DFT results

r²SCAN run on Y2O2(CN2) (space group Fmmm) finished: net magnetic moment = 0.00 μB per atom
HSE run on rutile germanium dioxide finished: theoretical band gap = 3.82 eV [measured: band gap = 4.68 eV (rutile, 10 K, optical absorption)]
r²SCAN run on Ge4Mn3MoSm2 (space group C222) (remark: 4f moments left out) finished: largest atomic moment = 3.68 μB, magnetisation = 0.13 T, size of the spin polarisation at Fermi level = 14 %, lead of parallel spins over the best other order = -46 meV per magnetic atom
r2SCAN+rVV10 run on Co4Pd (space group C2/c) finished: density = 9.86 g/cm³, energy above competing phases = 74 meV/atom, cohesive energy = 4.81 eV/atom, states at Fermi level = 0.85 per eV per atom
r²SCAN run on Al5N6 (space group Imm2) finished: bulk modulus = 98 GPa
r2SCAN+DMFT at 300 K with a fixed double counting, paramagnetic run on VRu3Si2 (space group Cmcm), double counting: fixed, bands: r2scan, kelvin: 300 finished: paramagnet's gap by DMFT = 0.0 eV, paramagnet's largest lasting local moment along one axis by DMFT = 0.49 μB, largest instantaneous local moment along one axis by DMFT = 1.90 μB
r²SCAN run on BaF11Mn4 (space group P21) finished: net magnetic moment = 0.00 μB per atom
DD-r2SCANH with spin-orbit coupling run on As4Ba3GaNa3 (space group P63mc) finished: excess of the least direct gap over the band gap by DD-r2SCANH = 0.00 eV
r²SCAN run on PtIr2O6 (space group P42/mnm) finished: formation energy = -0.82 eV per atom
r2SCAN+rVV10 run on Bi2SbSe5 (space group C2/m) finished: volume = 30.0 Å³ per atom
r²SCAN run on BiO6OsTc (space group P-31c) finished: largest atomic moment = 1.60 μB, magnetisation = 0.00 T, lead of parallel spins over the best other order = -140 meV per magnetic atom
vdW-DF3-opt2 run on manganese disulfide (space group P21/m) finished: largest atomic moment = 2.01 μB, magnetisation = 0.00 T, size of the spin polarisation at Fermi level = 0.00 %, lead of parallel spins over the best other order = -67 meV per magnetic atom [measured: MnS2 (Pa-3): ordered moment = 5 μB (for Mn, 4.2 K)]